Computed values

trigonal cadmium mercury beryllium telluride CdHgBeTe3 (P3m1) | DFT-PBE | hole conductivity effective mass (directional harmonic mean): 0.129 m_e
monoclinic Pt4GeSi3 (Cm) | PET-OMat-S (machine-learned potential) | cell volume per atom: 16 Å³/atom
tetragonal manganese nickel nitride MnNi3N (P4/mmm) | DFT-PBEsol | cell volume per atom: 10 Å³/atom
B2 NiAl (Pm-3m), -1.6% biaxial strain in the (111) plane | PET-OMat-S (machine-learned potential) | E_strain: 7.138 meV per atom | average in-plane stress (tensile positive): -6.089 GPa
orthorhombic tantalum niobium carbide Ta3NbC4 (Cmmm) | DFT-PBE | heat of formation: -0.6 eV atom⁻¹
monoclinic BiTiScLaO6 (Pm) | DFT-PBEsol | cell volume per atom: 14 Å³/atom
fluorite-type PtGa2 (Fm-3m) | DFT-PBE (remark: without LO-TO splitting) | ω_max(Γ): 162 1/cm
GaFeO3 (R-3) | DFT-PBE | calculated minimum direct band gap: 1.038 eV; vs lab value: GaFeO3 (rhombohedral, R3c): band gap 2.26 eV (film, nanostructure, UV-vis absorption)
L12 Ag3Mg (Pm-3m) | MACE-MPA-0 (machine-learned potential) | minimum optical phonon frequency ω_min at the Γ point (imaginary modes negative): 90.90 1/cm
GaAl3N4 (R-3m) | DFT-PBE | calculated minimum direct band gap: 3.629 eV; vs lab value: GaAl3N4 (alloy, P63mc): band gap 5.2 eV (film, doped, 295 K, photoluminescence)
trigonal indium gallium aluminum antimonide In2GaAlSb4 (P3m1) | PBE+D3(BJ) (remark: doubtful) | DOS within ~0.2 eV of EF: 0.026 states/eV per atom
Ni (I4/mmm) | DFT-r2SCAN | DOS within ~0.2 eV of EF: 1.033 states/eV per atom | mean carrier speed at the Fermi energy: 4.142 10⁵ m/s | spin polarization near the Fermi level: -72.04 % | largest atomic spin magnetic moment: 0.652 Bohr magnetons; vs lab value: Ni (fcc, Fm-3m): ordered moment 0.6 μB (for Ni, 0 K, neutron diffraction)
monoclinic GeSi7 (Pm) | LAK | cell volume per atom: 21 Å³/atom
ZnSbBiO (P4/nmm), at 3 GPa | DFT-r2SCAN | cell volume per atom: 20 Å³/atom
orthorhombic CoMgGeO4 (Imma) | MACE-MPA-0 (machine-learned potential) | shear modulus (VRH average): 63.98 GPa | E_Hill: 166.8 GPa
rhombohedral intermetallic CoAg2Cu2 (R3m) | DFT-PBEsol | DOS within ~0.2 eV of EF: 0.617 states/eV per atom | spin polarization near the Fermi level: -52.41 % | largest atomic spin magnetic moment: 1.655 Bohr magnetons
Y3CF5 (P-62m) | DFT-PBEsol | cell volume per atom: 14 Å³/atom
monoclinic As2Sb2SeTe5 (Cm) | HSE06@PBE | calculated electronic band gap: 0.3 eV
HfVSe2Te2, sheet, -2% uniaxial strain along a shortest lattice vector | DFT-PBE | in-plane lateral strain: 0.675 %
GdNi5 (P6/mmm) | r2SCAN+rVV10 | DOS within ~0.2 eV of EF: 0.727 states/eV per atom | spin polarization near the Fermi level: -46.99 %
K2RbBiCl6 (Fm-3m), at 4.5 GPa | optB88-vdW | calculated minimum direct band gap: 3.908 eV
Ti2TaNbCo8 (R3m) | MACE-MPA-0 (machine-learned potential) | single-crystal elastic constant C44: 65.11 GPa | Poisson's ratio (Hill): 0.346 | longitudinal wave speed cL in a polycrystal: 5.773 km/s | transverse acoustic velocity vT in polycrystalline form: 2.804 km/s | Debye temperature from elastic wave velocities: 403.0 K
orthorhombic strontium titanium lead oxide Sr2TiPbO6 (Amm2) | DFT-PBE | cell volume per atom: 14 Å³/atom
tetragonal aluminum gallium phosphide AlGaP2 (P-4m2), -2.25% uniaxial strain along [110] | DFT (LDA) | E_strain: 2.870 meV per atom | uniaxial normal stress (compression negative): -1.988 GPa
titanium nitride TiN, on the lattice of HfN | DFT-PBE | DOS within ~0.2 eV of EF: 0.574 states/eV per atom | mean carrier speed at the Fermi energy: 5.540 10⁵ m/s | intraband plasma frequency ωp (isotropic average): 6.405 eV | direction-averaged ρλ: 6.886 10⁻¹⁶ Ω m²
wurtzite ZnSe (P6_3mc) | PBE+rVV10L | calculated electronic band gap: 1.4 eV; vs lab value: band gap 2.83 eV (wurtzite, 300 K, direct)
orthorhombic strontium indium germanide SrInGe (Pnma) | MACE-MPA-0 (machine-learned potential) | heat of formation: -0.5 eV atom⁻¹
β-GaS, started as P63/mmc | HSE06@PBE | calculated minimum direct band gap: 2.685 eV; vs lab value: smallest direct gap 2.79 eV (powder, diffuse reflectance)
orthorhombic SnW2GeO8 (Cmm2) | DFT-PBEsol | crystallographic density Dx: 7.468 g/cm^3 | average nearest-neighbor distance ⟨dNN⟩: 1.930 angstrom | cell parameter a: 6.717 angstrom | cell parameter along the b axis: 6.806 angstrom | c: 6.683 angstrom | mean W-site bond distance (CN = 6): 1.954 angstrom
TiMoAl6 (C2/m) | DFT-PBEsol | heat of formation: -0.4 eV atom⁻¹
cubic Hg4Te3Se (P-43m) | DFT-PBEsol | cell volume per atom: 33 Å³/atom
EuPtSn (Pnma) | PBE+U | largest atomic spin magnetic moment: 6.730 Bohr magnetons